Task: estimate the MACE-MPA-0 (machine-learned potential) result for B1 CaS ((001) biaxial strain, ε = +2.4%).
Answer: average volume per atom 24 Å3/atom
Experimentally, unstrained CaS (Fm-3m) has a volume of 23.03 Å³/atom (diffraction).